Simulation summary

Sb0.5Bi1.5S3 [Pnma], disordered solid solution / r2SCAN+rVV10 / mean atomic volume: 25.0 Å³ per atom
monoclinic SrSb2F12 [C2] / r2SCAN+rVV10 / mean atomic volume: 14.9 Å³ per atom
tetragonal AlInCu2S4 [I-4] / r2SCAN meta-GGA / mean atomic volume: 19.7 Å³ per atom
Ni0.125Mg0.875S [Fm-3m], disordered solid solution / r2SCAN meta-GGA / mean atomic volume: 17.2 Å³ per atom
La1.5Bi0.5O2Te [I4/mmm], disordered solid solution / r2SCAN meta-GGA / mean atomic volume: 21.9 Å³ per atom
hexagonal Zr3InN2 [P6_3/mmc] / r2SCAN meta-GGA / mean atomic volume: 15.6 Å³ per atom
rhombohedral NiLaCaSi [R3m] / r2SCAN+rVV10 / mean atomic volume: 26.8 Å³ per atom
cubic V2SnO7 [Pa-3] / r2SCAN meta-GGA / mean atomic volume: 16.9 Å³ per atom
Lu0.875Y0.125VO3 [Pnma], random alloy / r2SCAN+U / mean atomic volume: 11.0 Å³ per atom
LaIn0.5Y0.5O3 [Pnma], disordered solid solution / r2SCAN meta-GGA / mean atomic volume: 14.7 Å³ per atom
B2 OsZr / r2SCAN meta-GGA / mean atomic volume: 17.5 Å³ per atom; vs measured: volume = 17.37 Å³/atom (diffraction)
Sc1.25In0.75O3 [Ia-3], disordered solid solution / r2SCAN meta-GGA / mean atomic volume: 12.4 Å³ per atom
Ni0.267B0.733As [F-43m], disordered solid solution / r2SCAN meta-GGA / mean atomic volume: 14.6 Å³ per atom
skutterudite iridium triphosphide / r2SCAN meta-GGA / mean atomic volume: 16.3 Å³ per atom
Cr0.25Hf0.75O2 [P2_1/c], disordered solid solution / r2SCAN meta-GGA / mean atomic volume: 10.9 Å³ per atom
monoclinic GdAtBr2 [C2/m] / r2SCAN+rVV10 / mean atomic volume: 39.3 Å³ per atom
orthorhombic TlRbSO4 [Cmcm] / r2SCAN meta-GGA / mean atomic volume: 18.5 Å³ per atom
Sr2V0.25Ti0.75O4 [I4/mmm], disordered solid solution / r2SCAN+U / mean atomic volume: 13.6 Å³ per atom
rhombohedral RuSr4O6 [R-3c] / r2SCAN meta-GGA / mean atomic volume: 14.8 Å³ per atom
monoclinic VSrO3 [P2_1/m] / r2SCAN+U / mean atomic volume: 15.2 Å³ per atom; vs measured: VSrO3 (Pm-3m): volume = 11.33 Å³/atom (diffraction)
Ag0.125Ge0.875S [Pnma], disordered solid solution / r2SCAN+rVV10 / mean atomic volume: 20.6 Å³ per atom
Mg0.625Cd0.375GeAs2 [I-42d], disordered solid solution / r2SCAN+rVV10 / mean atomic volume: 24.6 Å³ per atom
Bi3SbSe6 [P21/m] / r2SCAN+rVV10 / mean atomic volume: 29.2 Å³ per atom
PrTe2Se [Cmcm] / r2SCAN+rVV10 / mean atomic volume: 29.4 Å³ per atom; vs measured: volume = 28.49 Å³/atom (diffraction)
IrMg2.25Al0.75 [P6_3/mmc], disordered solid solution / r2SCAN meta-GGA / mean atomic volume: 17.5 Å³ per atom
CrPSe3 [P21/m] / r2SCAN+rVV10 / mean atomic volume: 22.4 Å³ per atom
monoclinic TiSnP2O8 [P2_1/m] / r2SCAN+rVV10 / mean atomic volume: 13.1 Å³ per atom
orthorhombic FeVP [Pnma] / r2SCAN meta-GGA / mean atomic volume: 11.3 Å³ per atom
V0.25Hf0.75O2 [P2_1/c], disordered solid solution / r2SCAN meta-GGA / mean atomic volume: 11.2 Å³ per atom
Nb1.5V1.5B4 [Immm], random alloy / r2SCAN meta-GGA / mean atomic volume: 9.5 Å³ per atom
Sr6GeO8 [Fm-3m] / r2SCAN meta-GGA / mean atomic volume: 16.8 Å³ per atom
Hg0.629Cd0.371Te [F-43m], random alloy / r2SCAN+rVV10 / mean atomic volume: 34.7 Å³ per atom